DFT results

At the HSE06 level, Cd3HgS4 in Cmmm (at the lattice parameters of Mg3HgS4) shows a calculated electronic band gap of 0.4 eV.
At the r2SCAN level, Sr4CaTe5 in I4/mmm shows a lowest ω_opt(Γ) (< 0 if imaginary) of 32.76 cm^-1, an average lattice thermal conductivity at 300 K of 6.588 W/m-K, a 300 K lattice thermal conductivity (LTC) transverse to the c axis of 7.370 W/m-K and an average lattice thermal conductivity of the isotopically pure crystal at 300 K of 6.762 W/m-K.
According to vdW-DF3-opt1, InGaSSe in R3m has a lowest ω_opt(Γ) (< 0 if imaginary) of 52.19 cm^-1.
At the LDA level, Co7Ag in Fm-3m shows a density of states N(E) averaged over approximately E_F ± 0.2 eV of 1.227 states/eV per atom, a spin polarization near the Fermi level of -69.87 % and a maximum site-projected spin moment of 1.560 Bohr magnetons.
As measured, HfO2 (P21/c) has a smallest direct gap of 5.61 eV (monoclinic, powder, 300 K, diffuse reflectance). At the TM level, monoclinic HfO2 in P21/c shows a calculated direct gap E_g,dir of 4.117 eV.
According to HSE06, Ga3Al3P2Sb4 in P3m1 (ε = +1.5% along [11-20], all other strain components zero) (remark: doubtful: the k-mesh, or the interpolation on it, may be too coarse) has a strain-induced change in total energy of 2.344 meV/atom and a σ_uniaxial (tensile > 0) of 1.838 GPa.
According to r2SCAN, TlAsF6 in R-3m (on the lattice of TlSbF6) has an average nearest-neighbour interatomic distance of 1.910 Å and a ⟨d⟩ from the As site to its 6 NNs of 1.744 Å.
At the MACE-MPA-0 (machine-learned potential) level, Au4Zn2Al in I4/mmm shows a ΔH_f of -0.2 eV/atom.